Computed values

Within DFT-PBEsol, Ti2AlRuO6 in R3 is found to have a calculated energy gap of 0.00 eV.

WMoO4 in P-6m2 (-3% biaxial strain in the (0001) plane, other dimensions held) was studied in GW (G0W0 from PBE), where its calculated energy gap equals 1.79 eV.

Within HSE03, Al2S2Se in P-3m1 is found to have a calculated energy gap of 1.12 eV.

WNb in No. 166 was studied in rSCAN, where its calculated energy gap equals 0.00 eV.

AlTi$_3$Si in No. 221 was studied in DFT-PBE, where its calculated energy gap equals 0.00 eV.

HgZn3Se2Te2 in Pmm2 (+1% uniaxial strain along [100]) was studied in PBE0@PBE, where its calculated energy gap equals 1.95 eV.

MoW$_2$Si$_6$ in No. 21 ((010) in-plane biaxial strain of -2.4%) was studied in DFT-PBE, where its calculated energy gap equals 0.00 eV.

Within DFT-r2SCAN, Ga$_2$B$_3$As$_5$ in No. 160 is found to have a calculated energy gap of 0.49 eV.

In the lab, unstrained ReSSe (alloy, P-1) shows an optical gap of 1.39 eV (exciton peak in optical absorption). Within PBE+D3(BJ), ReSSe in No. 156 (fixed WSSe cell) is found to have a calculated energy gap of 0.00 eV.

Ge$_3$Si in No. 160 was studied in GW (G0W0 from PBE), where its calculated energy gap equals 0.78 eV.

Measurements on Si0.5Ge0.5 (alloy, amorphous) find an optical gap of 1.43 eV (film, hydrogenated a-Si,Ge:H, about 50 at.% Ge, magnetron sputtered, Tauc plot). zinc-blende SiGe in F-43m was studied in PBEsol+SOC, where its calculated energy gap equals 0.41 eV.

Within PBEsol+U, cubic spinel cadmium chromite (magnetic moments reversed on every other (001) plane) is found to have a calculated energy gap of 2.39 eV.

Ti$_2$CaSrO$_6$ in No. 121 was studied in vdW-DF2, where its calculated energy gap equals 2.27 eV.

WGeSi in No. 63 (uniaxially strained by -1.6% along [100]) was studied in SCAN, where its calculated energy gap equals 0.00 eV.

MoSeTe in P-6m2 (+4.5% shear strain between [11-20] and [0001]) was studied in HSE06@PBE, where its calculated energy gap equals 0.80 eV.

Within LDA (VWN), Co$_2$RuTa in No. 123 is found to have a calculated energy gap of 0.00 eV.

Li2PbGeSe4 in I-4 was studied in HSE06@PBE, where its calculated energy gap equals 1.29 eV.

Within DFT-PBE, AlGaTe$_3$ in No. 74 is found to have a calculated energy gap of 0.00 eV.

Zn2SSe in P3m1 (-3.6% biaxial strain in the (0001) plane) was studied in HSE06@PBE, where its calculated energy gap equals 2.55 eV.

MoTi in No. 65 (under uniaxial strain of +1% in the [010] direction, other dimensions fixed) was studied in SCAN, where its calculated energy gap equals 0.00 eV.

Within DFT-PBEsol, Al$_2$Ga$_2$InAs$_5$ in No. 8 (uniaxially strained by +2% along [010]) is found to have a calculated energy gap of 0.48 eV.

Within HSEsol, GeSn$_4$S$_2$Te$_3$ in No. 107 is found to have a calculated energy gap of 0.25 eV.

Within PBE+D3(BJ), InNaCs$_2$I$_6$ in No. 123 is found to have a calculated energy gap of 0.00 eV.

Within DFT-r2SCAN, AlAuNi in No. 119 is found to have a calculated energy gap of 0.00 eV.

Within DFT-PBEsol, aluminium vanadate in No. 186 (fixed AlPO$_4$ cell) is found to have a calculated energy gap of 3.97 eV.

As measured, RuSi (P213) has a band gap of 0.26 eV (electrical transport). Within GW (G0W0 from PBE), B20 ruthenium monosilicide (remark: doubtful: the step to a band edge, which was taken from another method's bands, may not hold here) is found to have a calculated energy gap of 0.38 eV.

Measurements on BAs (F-43m) find a band gap of 1.82 eV (cubic (zinc blende), single crystal, 300 K, UV-visible absorption). cubic boron arsenide was studied in GW (G0W0 from PBE), where its calculated energy gap equals 1.80 eV.

Experiment gives PdSe2 (layered pentagonal, Pbca) a band gap of 0.49 eV (300 K, photoconductor spectral response). 1T-palladium diselenide was studied in DFT-PBEsol, where its calculated energy gap equals 0.00 eV.

Within HSE06@PBE, Li8SrMgB4O12 in P2/m is found to have a calculated energy gap of 6.27 eV.

In the lab, unstrained Al2SiO5 (andalusite, Pnnm) shows a band gap of 9.2 eV (300 K, normal-incidence specular reflectance). andalusite (Al$_2$SiO$_5$) (uniaxially strained by +3% along [001]) was studied in DFT-PBEsol, where its calculated energy gap equals 4.71 eV.

Within DFT-r2SCAN, Ni$_2$CoFe in No. 25 (uniaxially strained by +1% along [001]) is found to have a calculated energy gap of 0.00 eV.

Ti$_2$ZrHfN$_4$ in No. 65 ((001) in-plane biaxial strain of +1.5%) was studied in DFT-PBE, where its calculated energy gap equals 0.00 eV.